Task: estimate the PBEsol+DMFT at 600 K with U = 4 eV and a fixed double counting result for Ni9Sn in Cmmm (u: 4.0, double counting: fixed, bands: pbesol, kelvin: 600).
Answer: magnetic-ion contribution to the states at the poorer edge of the DMFT gap (0 if there is no gap or a wide band sets it) 0.00 %

Q: What does HSE06 give for Li₁₅Mn₄O₁₃P₇ in P-42m, No. 111?
A: The average volume per atom is 12.1 Å³/atom.

Q: What does r2SCAN+U give for Cs3FeI3Br2F in Pc?
A: The volumetric mass density is 4.01 g/cm3.

Task: estimate the r²SCAN result for Cu₆PbO₈ in Fm-3m, No. 225.
Answer: average volume per atom 13.1 Å³/atom

Task: estimate the r2SCAN+rVV10 result for C5H4 in Pm.
Answer: magnetization M 0.00 Bohr magnetons per atom

Task: estimate the r2SCAN+U result for MnSi₂B₂O₈ in P-3, No. 147 (remark: the magnetic order is undecided).
Answer: largest atomic magnetic moment 4.38 μ_B, magnetization 0.00 T and lowest energy among non-FM spin configurations, referenced to FM 0.0 meV per magnetic atom

Q: What does G0W0 from HSE06 give for ZnCdNa₂Br₄ in I-42m, No. 121?
A: The lowest direct QP gap from one-shot GW starting from HSE06 is 4.62 eV and the minimum direct gap minus fundamental gap (G0W0 on HSE06) is 0.72 eV.

Q: What does r²SCAN give for AgSbO3 in C2/m?
A: The average volume per atom is 14.1 Å³/atom.
Experimentally, AgSbO3 (Fd-3m) has a volume of 13.44 Å³/atom (298 K, diffraction).

Task: estimate the r²SCAN result for BaTeO₆S in P2₁, No. 4.
Answer: average volume per atom 17.6 Å³/atom

Task: estimate the spin-polarised G0W0 from HSE06 (with r2SCAN+U's spin-orbit coupling added) result for Ag2CrCO2F6 in P-1 (start: HSE06).
Answer: QP band gap E_g (G0W0/HSE06, with SOC) 3.29 eV, conduction band edge spin splitting (HSE06+G0W0 with SOC) 1.55 eV and offset of the lowest unoccupied d level above the conduction band edge from HSE06-based G₀W₀ including spin-orbit coupling 0.00 eV

Task: estimate the r2SCAN+U result for perovskite lanthanum vanadite in Pnma, No. 62.
Answer: largest atomic magnetic moment 1.47 μ_B, magnetization 0.00 T and lowest energy among non-FM spin configurations, referenced to FM -25 meV per magnetic atom
Experiment gives LaVO3 (Pnma) an ordered moment of 1.3 μB (distorted perovskite, for V, neutron scattering).

Q: What does r²SCAN give for IrScH₆ in R-3m, No. 166?
A: The bulk modulus is 84 GPa.